Y4AgZn [P4/mmm] by r2SCAN => cell volume per atom 27.0 Å^3/atom
In4Al3P4As3 [R3m], on the lattice of In4Al3P4Sb3 by PBEsol => calculated Eg (direct) 0.184 eV
ScNi3B2 [#191] by PET-OMat-S (machine-learned potential) => GH 108.5 GPa, E_Hill 276.7 GPa, c11 335.4 GPa, c12 121.1 GPa, c13 147.5 GPa, c33 342.5 GPa
vacancy-ordered double perovskite Cs2SnCl6 [Fm-3m] by r2SCAN => calculated band gap Eg 3.20 eV; vs experiment: optical gap = 4.4 eV (cubic vacancy-ordered perovskite, powder, optical absorption)
WMo4Si3 [#140], sheared by +1.5% between the [100] and [001] axes by r2SCAN => reflectance at 589 nm 51.01 %, RI at 589 nm 3.548, k at 589 nm 2.878, RI at 193 nm 2.170, k at 193 nm 2.118
Fe2CoPt3Ni2 [#160] by EAM (force field) (remark: without LO-TO splitting) => highest phonon wavenumber at q = 0 (without LO–TO splitting) 286 1/cm
Al7NP6 [#119] by r2SCAN => calculated band gap Eg 1.83 eV
PdSn3P4 [#42] by PBEsol => cell volume per atom 23.9 Å^3/atom
Ta2MoAl7Co [#8] by AM05 => N(E) within ~0.4 eV of EF 0.439 states/eV per atom
WMoS2Te2 [#164] by rev-vdW-DF2 => formation enthalpy -0.51 eV/atom
Ta2Co [#140] by HSE12+SOC => cell volume per atom 15.2 Å^3/atom; vs experiment: volume = 15.49 Å³/atom (diffraction)
ZnSnSb2 [I-42d], -1.5% uniaxial strain along [100] by LDA => energy relative to the unstrained structure 0.932 meV per atom, axial stress under uniaxial loading (tensile positive) -0.664 GPa
Ca2Al3Ga5 [#6] by r2SCAN (remark: doubtful) => energy relative to the ordered C222 structure 30.16 meV per atom
CrZn12 [#204], in the CrAl12 lattice by PBEsol => N(E) within ~0.4 eV of EF 0.416 states/eV per atom, spin polarization around the Fermi energy 2.10 %, largest atomic spin magnetic moment 2.894 Bohr magnetons
MnC18N5H16O4 [#2], uniaxially strained by +4.5% along [001] by RS-DDH => total magnetic moment per atom 0.09 μB/atom
Ti3CoPt2Si3 [#156] by r2SCAN => cell volume per atom 16.3 Å^3/atom
PtNi3 [#139], ferromagnetic by r2SCAN => N(E) within ~0.4 eV of EF 1.130 states/eV per atom, spin polarization around the Fermi energy -71.84 %, largest atomic spin magnetic moment 0.833 Bohr magnetons
La2Ni4P3 [#119] by r2SCAN => N(E) within ~0.2 eV of EF 0.284 states/eV per atom, GH 65.93 GPa, E_Hill 169.9 GPa, c11 232.2 GPa, c12 81.14 GPa, c13 87.11 GPa
tetragonal LaVO4, uniaxially strained by +2% along [100] by r2SCAN => c-axis length 6.520 Å, ρ_calc 4.561 g/cm3, average nearest-neighbor distance 1.842 Å, smallest first-neighbour distance of oxygen 1.716 Å, distance from oxygen to the furthest atom in its first coordination sphere 1.720 Å, mean lateral strain ε_lat -0.311 %; vs experiment: unstrained LaVO4 (I41/amd): a = 7.457, c = 6.548 Å (powder)
Ga4AlAsP4 [#44], sheared by +6.75% between the [100] and [010] axes by SCAN+rVV10 => harmonic mean of the directional hole effective masses 0.223 m0
monoclinic NiWO4, uniaxially strained by +3% along [010] by mBEEF => total magnetic moment per atom 0.33 μB/atom
MnIrNiAl [#47] by LDA => cell volume per atom 12.4 Å^3/atom
Ba3NiRu2Ir3As6 [#22], biaxial ε∥ = +1.2%, (100) plane by HISS => calculated band gap Eg 0.00 eV
Cs2SiF6 [#225], biaxial ε∥ = +2%, (111) plane by PBEsol => energy relative to the unstrained structure 1.260 meV per atom, average in-plane stress (tensile positive) 0.504 GPa
wolframite-type MgMoO4 [#13] by SevenNet-l3i5 (machine-learned potential) (remark: without LO-TO splitting) => highest phonon wavenumber at q = 0 (without LO–TO splitting) 829 1/cm
B5PN2Sb2 [#44] by r2SCAN => cell volume per atom 11.5 Å^3/atom
BiSb3Se3 [#166], in the BiSb3Te3 lattice by r2SCAN+D3(BJ) => N(E) within ~0.4 eV of EF 0.119 states/eV per atom
CsRbI2O6 [#6], in the CsKI2O6 lattice by r2SCAN => calculated Eg (direct) 3.134 eV
Sr2MnZnO2SeS [P3m1] by Hartree-Fock => largest atomic spin magnetic moment 4.702 Bohr magnetons
HfRuGe [#46] by PET-OMat-S (machine-learned potential) => cell volume per atom 16.4 Å^3/atom
SrSnF6 [#166] by PBEsol (remark: doubtful: the cell is unstable against strain in DFT) => c11 71.09 GPa, c12 69.33 GPa, c13 35.03 GPa, c33 120.2 GPa, c44 12.86 GPa
NbSn2S6 [#148] by HSE06+D3(BJ) => calculated band gap Eg 0.00 eV